DFT results

rhombohedral Au1 Ga1 O2 [R-3m] by r2SCAN+rVV10 → density 10.42 g/cm³, energy above competing phases 3 meV/atom, cohesive energy 4.51 eV/atom
monoclinic As3 Li4 O20 V5 [Pm] by r2SCAN+U (remark: the magnetic order is undecided) → magnetic moment 0.1 μB/atom
orthorhombic Ba1 Ga2 Ge2 [Cmcm] by r²SCAN → density 5.80 g/cm³, cohesive energy 3.56 eV/atom, states at Fermi level 0.111 per eV per atom
ThB [Cmcm] by r²SCAN → volume 21 Å³/atom
trigonal Ga1 O8 Se2 Tl1 [P321] by DD-r2SCANH with spin-orbit coupling → computed band gap 6.0 eV
GdIr4Be [Cmmm] by r²SCAN → shear modulus 95 GPa, Young's modulus 250 GPa
tetragonal Au1 F4 Tl1 [P4/mbm] by an optimally tuned hybrid with spin-orbit coupling → computed band gap 4.8 eV
monoclinic C2 O5 Sr1 [C2] by HSE06 → formation energy -1.9 eV/atom
tetragonal Co1 Cs4 S4 [P-42_1c] by r²SCAN → density 3.59 g/cm³, energy above competing phases 111 meV/atom, cohesive energy 3.12 eV/atom
rhombohedral Ce1 F6 Zn1 [R-3] by r2SCAN+U → shear modulus 16.4 GPa, Young's modulus 33 GPa
monoclinic Co1 Cs2 O4 Sr1 [P2_1/m] by r2SCAN+U → magnetic moment 0.0 μB/atom
cubic Ca1 Cr3 O4 [Pm-3n] by PBE → largest atomic moment 2.57 μB, magnetisation 0.00 T, lead of parallel spins over the best other order -271 meV per magnetic atom
monoclinic Ba4 Hg5 I2 O8 [C2/m] by HSE06 → computed band gap 2.9 eV
FeO(OH) [P31m] by r2SCAN+U → volume 8 Å³/atom [experiment: FeO(OH) (Cmc21): volume = 9.32 Å³/atom (diffraction)]
tetragonal Be2 Ir1 [I4/mmm] by r²SCAN → computed band gap 0.0 eV
orthorhombic F5 H1 Mn3 [Pmn2_1] by r²SCAN → formation energy -2.4 eV/atom